Computed values

DFT (PBE) gives HfSiC<sub>2</sub> (P-4m2, no. 115) ((001) biaxial strain, ε = +2%) a strain energy E<sub>s</sub> of 7.545 meV atom⁻¹ and a mean biaxial stress (tension positive) of 4.624 GPa. DFT (PBEsol) gives antifluorite Rb2Se (Fm-3m) (+1.5% biaxial strain in the (001) plane) a Hill shear modulus of 6.99 GPa, a Young's modulus (Voigt–Reuss–Hill average) of 18.02 GPa, a strain energy E<sub>s</sub> of 1.505 meV atom⁻¹, a mean biaxial stress (tension positive) of 0.439 GPa and a ν<sub>VRH</sub> of 0.289. DFT (PBE) gives AlCoCu<sub>2</sub> (P4mm, no. 99) a N(E) within ~0.2 eV of E<sub>F</sub> of 0.510 states/eV per atom, a mean magnitude of the group velocity on the Fermi surface of 3.557 10⁵ m/s, a spin polarization P close to the Fermi level of 10.34 % and a maximum local spin moment of 0.166 μB. PBEsol on HSE06 bands + spin-orbit coupling gives ScGaN2 (R-3m) (remark: doubtful) a μ<sub>n</sub> (directional avg., T = 300 K) of 276.3 cm2/V·s, a μ<sub>e</sub>,ab (300 K) of 266.8 cm2/V·s, a c-axis electron mobility μ<sub>n</sub> (300 K) of 295.3 cm2/V·s, a mean μ<sub>e</sub> in the strained plane at 300 K of 266.8 cm2/V·s, a μ<sub>e</sub> at 300 K (⊥ strained plane) of 295.3 cm2/V·s and a directionally averaged hole mobility at 300 K of 115.5 cm2/V·s. DFT (PBE) gives ilmenite-type CdSnO<sub>3</sub> a cell volume per atom of 14 Å3/atom. PW91 gives LuTiN<sub>2</sub> (P4/mmm, no. 123) (remark: doubtful: it includes the strain energy of another functional's geometry) a mixing enthalpy with respect to Fm-3m LuN and Fm-3m TiN of 154.1 meV atom⁻¹. DFT (LDA) gives cubic BaF<sub>2</sub> a calculated smallest direct gap of 6.939 eV. In experiments on BaF2 (Fm-3m), the smallest direct gap is 11.0 eV (fluorite, single crystal, Γ15-Γ1 interband transition, above exciton peak, reflection spectra). MACE-MPA-0 (machine-learned potential) predicts that delta-AuSn (P63/mmc) (at 4 GPa) has a cell volume per atom of 23 Å3/atom. Experiment gives AuSn (P63/mmc) at ambient pressure a volume of 22.35 Å³/atom (diffraction).